First-principles data

DFT-PBEsol gives Ti5Cu [P4/mmm] a bulk modulus B0 of 123 GPa.
HISS gives In₅GaAlAsSb₆ [Cm, No. 8] a calculated E_gap of 0.8 eV.
MACE-MPA-0 (machine-learned potential) predicts that Mg2SnPb3As4 [Pm] has a cell volume per atom of 27 A^3/atom.
LAK gives HfRh₂Ga [I4/mmm, No. 139] an average DOS within approximately ±0.2 eV of the Fermi level of 0.254 states/eV per atom and an average Fermi velocity of 7.431 10⁵ m/s.
vdW-DF3-opt2 gives LiNO₂ [Amm2, No. 38] a cell volume per atom of 12 A^3/atom.
SevenNet-l3i5 (machine-learned potential) gives LaPd2GeSi [I4mm] (remark: without LO-TO splitting) an ω_max(Γ) of 306 cm^-1.
DFT-r2SCAN gives rock-salt CdO (biaxial ε∥ = -0.75%, (110) plane) (remark: without LO-TO splitting) an ω_max(Γ) of 284 cm^-1. In the lab, unstrained CdO (rocksalt, Fm-3m) shows a highest zone-centre phonon of 262 cm⁻¹ (infrared measurements).
mBEEF gives InGaAlSb₃ [Cm, No. 8] an electron effective mass m* of 0.04 m0.
PET-MAD-S 1.6 (machine-learned potential) gives In₂AlSbAs₂ [P3m1, No. 156] a cell volume per atom of 28 A^3/atom.
DFT-HSE06 gives Ti4CuAgAl6 [C2/m] a cell volume per atom of 16 A^3/atom.
HSE06+D3(BJ) predicts that SnTi2Te6 [P-31m] has an enthalpy of formation of -0.5 eV atom⁻¹.
DFT-HSE06 predicts that Pt6CuSb [Fm-3m] has an average DOS within approximately ±0.2 eV of the Fermi level of 0.471 states/eV per atom, a G_Hill of 57.08 GPa, an isotropic Young's modulus in the Voigt–Reuss–Hill (VRH) scheme of 158.2 GPa, a second-order elastic constant C11 of 287.9 GPa, a second-order elastic constant C12 of 201.8 GPa and a second-order elastic constant C44 of 68.95 GPa.